Calculated properties

## SnSi3 (R3m), +1.5% uniaxial strain along [0001]
GGA-PBEsol results
minimum optical phonon frequency ω_min at the Γ point (imaginary modes negative): 76.07 cm⁻¹

## Mo6PbS8 (No. 148)
r²SCAN results
remark: doubtful
mean density of states in a window of roughly ±0.4 eV centred on EF: 0.462 states/eV per atom

## CoAu3AgCd3 (P4mm)
PET-OMat-S (machine-learned potential) results
average volume per atom: 18.1 Å³ per atom

## Ti3Mo3Al4 (No. 38), +3.38% shear strain between [001] and [100]
MACE-MPA-0 (machine-learned potential) results
energy difference ΔE with respect to the unstrained lattice: 5.204 meV atom⁻¹
τ: 3.106 GPa

## Mg2ZnO3 (No. 164), +1% biaxial strain in the (0001) plane
rSCAN results
computed electronic band gap: 4.02 eV

## SrSe2 (No. 140)
SevenNet-0 (machine-learned potential) results
second-order elastic constant C44: 12.41 GPa
Hill-averaged Poisson ratio: 0.368
speed of sound (longitudinal, polycrystalline): 3.323 km/s
isotropic aggregate VS: 1.516 km/s
elastic Debye temperature θD: 166.6 K

## CdSc2O4 (No. 82)
SevenNet-l3i5 (machine-learned potential) results
bulk modulus: 68 GPa

## MgHgZnTe3 (No. 44), +2% uniaxial strain along [010]
GGA-PBEsol results
distance from zinc to the furthest atom in its first coordination sphere: 2.675 Å
⟨ε⊥⟩: -0.670 %

## dimanganese antimonide (Mn2Sb) (No. 129), no spin
GGA-PBE results
computed electronic band gap: 0.00 eV

## rock-salt indium mononitride (No. 225)
LDA results
remark: doubtful: so small a gap may close between the k-points
computed electronic band gap: 0.09 eV
measured: InN (P63mc): band gap 0.7 eV (300 K, direct)

## MgP2SnS6, 2D slab
HSEsol results
VBM depth below vacuum: 6.30 eV

## CsCl-type caesium auride, +2% uniaxial strain along [110]
B3LYP results
computed electronic band gap: 1.96 eV
measured: unstrained CsAu (Pm-3m): optical gap 2.6 eV (optical absorption)